DFT-PBE gives spinel CdCr2O4 (Fd-3m) a mean atomic volume of 11.7 Å3/atom. Measurements on CdCr2O4 (Fd-3m) find a volume of 11.34 Å³/atom (diffraction).
r2SCANh gives NaV2O4 (C2/c) a mean atomic volume of 11.7 Å3/atom. Experiment gives it a volume of 11.58 Å³/atom (293 K, diffraction).
DFT (LDA) gives D022 VNi3 (I4/mmm) a m_spin(V) of 0.00 μ_B and a m_spin(Ni) of 0.00 μ_B.
PET-OMATPES (a learned potential that was trained on r2SCAN), at its own relaxed structure and not DFT's predicts that D023 HfAl3 (I4/mmm) has a formation enthalpy of -0.43 eV atom⁻¹. When HfAl3 (I4/mmm) is measured, the formation enthalpy is -148 kJ/mol (powder, 300 K, high-temperature direct drop calorimetry).
r2SCAN+rVV10, corrected for spin-orbit coupling gives rhombohedral GeTe a formation enthalpy of -0.04 eV atom⁻¹. In experiments on it, the formation enthalpy is -7.8 kcal/mol, or -0.169 eV/atom (298 K).
RPBE predicts that rock-salt YSb (Fm-3m, No. 225) has a formation enthalpy of -1.16 eV atom⁻¹. As measured, it has a formation enthalpy of -1.15 eV/atom (NaCl type).
revPBE+D3 predicts that YbB6 (Pm-3m, No. 221) has a longitudinal wave velocity vl of 6.86 km/s, a shear sound velocity of 3.83 km/s and a Debye temperature of 538 K. In the lab, it shows a Debye temperature of 274 K.
DFT-HSE06 gives T′-Nd2CuO4 (I4/mmm, No. 139) (structure relaxed with r2SCAN+D4) (remark: on the structure from r²SCAN+D4, of the electrons alone, at long wavelengths) a refractive index of 2.17 and a birefringence of 0.266.
HSE06+D3 gives perovskite ErFeO3 a lattice parameter a of 5.532 angstrom, a lattice parameter b of 7.515 angstrom and a lattice parameter c of 5.191 angstrom. In the lab, ErFeO3 (Pnma) shows a = 5.252, b = 5.576, c = 7.579 Å (orthorhombic distorted perovskite, Pbnm setting, diffraction, on the paper's own axes).
revTPSS gives portlandite Ca(OH)2 a C33 of 30.7 GPa, a C44 of 9.1 GPa and a C66 of 34.2 GPa. In the lab, Ca(OH)2 (P-3m1) shows a C33 of 33.6 GPa (single crystal, Brillouin scattering), a C44 of 12 GPa (single crystal, Brillouin scattering) and a C66 of 36.3 GPa (single crystal, Brillouin scattering).
BLYP predicts that geikielite (MgTiO3) (R-3, No. 148) has an optical permittivity ε_opt of 4.65.
B3LYP gives rock-salt RbBr a lattice parameter a of 7.070 angstrom. As measured, RbBr (Fm-3m) has a = 6.85 Å.